PbSn3Te4 in Pm-3m, hole transport | HSE06 + SOC | largest ratio of power factor to scattering time at 300 K 45 ×10¹⁰ W/(m K² s) | largest ratio of power factor to scattering time at 600 K 97 ×10¹⁰ W/(m K² s) | largest ratio of power factor to scattering time at 900 K 140 ×10¹⁰ W/(m K² s)
aphthitalite (tripotassium sodium disulfate) | r2SCAN meta-GGA | high-frequency relative permittivity 2.27 | ionic dielectric constant ε_ion 5.10 | refractive index 1.51 | double refraction 0.013 | reflectance R (hν < Eg) 0.041 | electronic part of the polarisability (αel) 14.4 Å³ per formula unit; vs measured: refractive index 1.499 (powder, at 589 nm, along c, grain immersion), size of the birefringence 0.006 (glaserite)
As2Ca in P2_1/m, hole transport | r2SCAN + SOC (remark: The undoped crystal's own electrons and holes change the coefficient by 10 μV/K or more up to 10¹⁹ per cm³ at 300 K, up to 10¹⁹ at 600 K and up to 10²⁰ at 900 K, and the second set's often at heavier doping and lower temperature too. Those values, of which some even have their sign reversed, hang on the overlap, and on giving electrons and holes the same relaxation time. r2SCAN can close a real gap) | peak relaxation-time-normalized power factor at 900 K with S at least 100 μV K⁻¹ in absolute value 34 ×10¹⁰ W/(m K² s)
aluminum monoxycarbide in R-3m | HSE06 + SOC | thermopower of the undoped material at 900 K assuming DOS-proportional scattering -954 μV K⁻¹
Ag2KPS4 in I-42m | r2SCAN meta-GGA (remark: signs depend on the cell's orientation) | frequency-doubling coefficient d14 -15.6 pm/V
taaffeite (Al8BeMg3O16) | r2SCAN meta-GGA | upper limit of the phonon spectrum 986 cm-1 | ⟨ωph⟩ 490 cm-1 | θD (from mean phonon frequency) 939 K | largest phonon band gap 40 cm-1 | energy of zero-point lattice vibrations 91.1 meV atom⁻¹ | isochoric specific heat capacity (298 K) 0.808 kJ/(kg K)
Bi2S2Te in R3m, hole transport | HSE06 + SOC | thermopower at 300 K for a doping level of 1e+18 cm⁻³ 412 μV K⁻¹ | thermopower at 300 K for a doping level of 1e+19 cm⁻³ 242 μV K⁻¹ | thermopower at 300 K for a doping level of 1e+20 cm⁻³ 141 μV K⁻¹ | thermopower at 300 K for a doping level of 1e+21 cm⁻³ 51 μV K⁻¹
spinel magnesium scandium selenide | r2SCAN meta-GGA (remark: without LO-TO splitting) | top zone-centre optical mode 298 cm-1
ordered Ba0.5Ca0.5Fe2O4 in P-31m | PBEsol+U | maximum polar-mode LO frequency ωLO 809 cm-1
S8V9 in P1 | r2SCAN+U and HSE06 (remark: signs depend on the cell's orientation) | e31 coefficient -0.80 C m⁻² | e32 coefficient -0.38 C m⁻² | e33 coefficient -0.27 C m⁻² | e34 coefficient -0.53 C m⁻² | e35 coefficient 0.95 C m⁻² | e36 coefficient 0.20 C m⁻²
Ba2CaS4Sn in P2/m, n-type carriers | r2SCAN + SOC | thermopower at 900 K for a doping level of 1e+18 cm⁻³ -656 μV K⁻¹ | thermopower at 900 K for a doping level of 1e+19 cm⁻³ -459 μV K⁻¹ | thermopower at 900 K for a doping level of 1e+20 cm⁻³ -266 μV K⁻¹ | thermopower at 900 K for a doping level of 1e+21 cm⁻³ -105 μV K⁻¹
Ca2CrN3 in P-1, at 300 K | r2SCAN meta-GGA | lattice thermal conductivity along the a axis within a single 100 nm grain 3.1 W/m·K | b-axis lattice thermal conductivity of a single 100 nm grain 4.5 W/m·K | lattice contribution to the thermal conductivity along c within one grain of size 100 nm 4.9 W/m·K